DFT results

## rutile TiO$_{2}$, (001) in-plane biaxial strain of +0.5%
Buckingham (force field) results
volume: 10 Å^3/atom
observed: unstrained TiO2 (P42/mnm): volume = 10.41 Å³/atom (diffraction)

## A15 Zr3Au (space group Pm-3n)
vdW-DF results
mean density of states in a window of roughly ±0.2 eV centred on E$_{F}$: 1.091 states/eV per atom

## trigonal NbSi$_{3}$C$_{4}$ (space group P3m1)
PET-MAD-S 1.6 (machine-learned potential) results
min. optical phonon freq. at Γ (imag. as negative): 115.3 cm-1

## cubic Pb$_{2}$TiSnO$_{6}$ (space group Fm-3m)
PBE results
volume: 13 Å^3/atom

## stishovite (SiO2) (space group P42/mnm)
vdW-DF-C09 results
heat of formation: -2.8 eV atom⁻¹
observed: formation enthalpy = -874.4 kJ/mol, or -3.0207 eV/atom (stishovite, 298 K)

## orthorhombic HfZr$_{2}$NbSi$_{4}$ (space group Pmmm)
LDA results
mean density of states in a window of roughly ±0.2 eV centred on E$_{F}$: 0.503 states/eV per atom

## InAlPBi (space group R3m)
PBEsol results
heat of formation: -0.1 eV atom⁻¹

## orthorhombic LuNbO$_{4}$ (space group Cmmm)
HSE06 results
calculated lowest direct band-gap energy E$_{dir}$: 3.770 eV